DFT results

Task: estimate the WC result for In$_{5}$As$_{3}$S$_{3}$ (#25).
Answer: theoretical smallest direct gap 0.322 eV

Task: estimate the r²SCAN result for ordered Cd$_{0.375}$Hg$_{0.125}$Zn$_{0.5}$Se (#160).
Answer: volume 25.8 Å³/atom

Task: estimate the GGA-PBEsol result for SnMnTl$_{2}$Te$_{4}$ (#121) (under biaxial strain of +1% in the (001) plane).
Answer: largest spin moment on one atom 3.973 μB, energy relative to the unstrained cell 0.689 meV/atom and mean in-plane stress, positive in tension 0.438 GPa

Q: What does GGA-PBEsol give for CdZn4SSe4 (I-4m2)?
A: The hole mass (harmonic mean over directions) is 0.234 m_e, the shear modulus (Hill average) is 25.49 GPa, the Young's modulus (Hill average) is 67.60 GPa, the elastic constant C11 is 106.0 GPa and the elastic constant C12 is 33.06 GPa.

Task: estimate the GGA-PBEsol result for ZnFe$_{2}$Mn (#123).
Answer: density of states within about 0.4 eV of the Fermi level 1.352 states/eV per atom, spin polarisation near the Fermi level -17.49 % and largest spin moment on one atom 2.244 μB

Q: What does rVV10 give for C7H4BrNS (P2_1, #4) (at a pressure of 1.5 GPa)?
A: The electron effective mass is 1.77 m_e.

Q: What does r²SCAN give for GaZnNO (#29) (uniaxial [100] strain of +1.5%)?
A: The hole mass (harmonic mean over directions) is 0.478 m_e, the energy relative to the unstrained cell is 1.747 meV/atom and the uniaxial stress, positive in tension is 3.200 GPa.

Task: estimate the vdW-DF2 result for CsRb2ReO4 (P-421m).
Answer: volume 23.4 Å³/atom

Q: What does HSE give for ZnMnPbF$_{6}$ (#149)?
A: The largest spin moment on one atom is 4.644 μB.

Q: What does EAM (force field) give for CsCl-type FeCo?
A: The volume is 11.4 Å³/atom.
As measured, it has a volume of 11.66 Å³/atom (diffraction).

Q: What does PET-OMat-S (machine-learned potential) give for Sn$_{4}$AuPt$_{3}$Ba$_{2}$ (#115)?
A: The lowest optical phonon at the zone centre (negative if imaginary) is -35.06 cm⁻¹.

Task: estimate the DD-PBE0 result for ScAg3As2O8 (C2/m) (+2.4% biaxial strain in the (100) plane, other dimensions held).
Answer: theoretical band gap 3.17 eV

Q: What does GFN1-xTB (tight binding) give for Rh$_{7}$Ti (#225)?
A: The volume is 14.2 Å³/atom.

Task: estimate the HISS result for HfMnCu$_{2}$S$_{4}$ (#42).
Answer: electron effective mass 0.92 m_e

Task: estimate the DFT-LDA result for ordered H$_{3}$In$_{0.5}$Ga$_{0.5}$NF$_{3}$ (#8).
Answer: theoretical band gap 4.71 eV

Q: What does SCAN give for ScRb$_{2}$SbTe$_{4}$ (#10)?
A: The theoretical band gap is 1.28 eV.

Task: estimate the SCAN result for AlNi$_{2}$Pd$_{2}$ (#139).
Answer: magnetic moment 0.27 μB/atom

Q: What does PBEsol+SOC give for V$_{2}$MgO$_{4}$ (#141)?
A: The magnetic moment is 0.00 μB/atom.

Q: What does PET-OMAD-S (machine-learned potential) give for Pd$_{5}$Hf$_{3}$ (#123)?
A: The lowest optical phonon at the zone centre (negative if imaginary) is 53.88 cm⁻¹.

Q: What does r²SCAN give for Ti$_{2}$Sr$_{2}$Sb$_{2}$OF$_{2}$ (#139) (ε$_{biax}$ = +2.25% in the (001) plane, all other strains zero)?
A: The density of states within about 0.2 eV of the Fermi level is 0.413 states/eV per atom, the energy relative to the unstrained cell is 12.54 meV/atom and the mean in-plane stress, positive in tension is 4.348 GPa.

Q: What does GAM give for PdCoNi4 (Pmmm)?
A: The magnetic moment is 0.84 μB/atom.

Q: What does MACE-MPA-0 (machine-learned potential) give for V$_{2}$CrS$_{6}$ (#12) (remark: doubtful: it includes the strain energy of another functional's geometry)?
A: The formation energy is -0.72 eV/atom.

Task: estimate the MACE-MPA-0+D3(BJ) (machine-learned potential) result for AlInS$_{2}$Se (#36).
Answer: formation energy -0.84 eV/atom

Task: estimate the DFT-LDA result for Ti$_{4}$CdCaO$_{8}$ (#38) (remark: doubtful: it includes the strain energy of another functional's geometry).
Answer: formation energy -3.08 eV/atom

Q: What does r²SCAN give for Sn$_{4}$InPd$_{2}$Au (#164) (lattice fixed to that of AuCu$_{2}$InSn$_{4}$)?
A: The mean distance to the nearest neighbour is 2.723 Å and the mean distance from the Pd site to its 8 nearest neighbours is 2.742 Å.

Q: What does vdW-DF3-opt1 give for Bi$_{2}$Ru (#12)?
A: The volume is 24.9 Å³/atom.

Task: estimate the GGA-PBEsol result for CoYKCl$_{6}$ (#149).
Answer: lattice constant a 6.496 Å, lattice constant c 6.902 Å, density 2.631 g/cm³ and mean distance to the nearest neighbour 2.514 Å

Task: estimate the r²SCAN result for Ni$_{4}$W$_{3}$NbGe$_{4}$ (#6) (under biaxial strain of -0.75% in the (001) plane).
Answer: density of states within about 0.4 eV of the Fermi level 0.433 states/eV per atom, energy relative to the unstrained cell 1.595 meV/atom and mean in-plane stress, positive in tension -2.565 GPa

Task: estimate the PBEsol+DMFT result for Co3Pt2PdNi2 (Pmmm) (-1.2% uniaxial strain along [001]).
Answer: largest lasting moment of a d shell in the paramagnet 1.560 μB, largest instantaneous moment of a d shell 1.880 μB and mass enhancement of the quasiparticles 3.755

Q: What does HSE give for CoV$_{7}$ (#139)?
A: The theoretical band gap is 0.00 eV.

Task: estimate the CAM-B3LYP result for KNaSrCaI6 (R3).
Answer: theoretical smallest direct gap 7.631 eV

Task: estimate the rVV10 result for CBr$_{2}$Se$_{4}$ (#33) (remark: without LO-TO splitting).
Answer: highest zone-center phonon 831 cm-1